compound & space group & system & functional & result & experiment \\
\hline
IrPtGeSi & Pmc21 & neutral Ir-on-Si antisite, 32-atom cell, from the pure elements & PET-MAD-S 1.6 (machine-learned potential) & ΔEf 2.79 eV & - \\
Zn2SSe & P3m1 & I substituting for Se (site 2 of 2), 1 in 8 & GGA-PBEsol & substitution energy E_sub 1.97 eV & - \\
monoclinic Nb4AsP3 & C2 & - & r²SCAN & ΔHf -1.02 eV/atom & - \\
zinc-blende SiSn & - & neutral Si-site vacancy (V_Si), 32-atom simulation cell, Sn-rich chemical potentials & PET-OMat-S (machine-learned potential) & ΔEf 1.84 eV & - \\
monoclinic NbScY2O7 & Cm & (010) face, 9.6 Å thick film & SevenNet-l3i5 (machine-learned potential) & specific surface energy 1.17 J m⁻² & - \\
monoclinic Sb2SeTe2 & Cm & - & MACE-MPA-0+D3(BJ) (machine-learned potential) & volume 29.9 Å^3/atom & Sb2SeTe2 (R-3m): volume 30.32 Å³/atom (302 K, diffraction) \\
orthorhombic VHfO4 & Cmmm & (010) face, 10.0 Å thick film & GGA-PBE & computed Eg 0.00 eV & - \\
orthorhombic dimolybdenum carbide (Mo2C) & Pbcn & (010) face, 6.1 Å thick film & GGA-PBE & specific surface energy 3.01 J m⁻² & - \\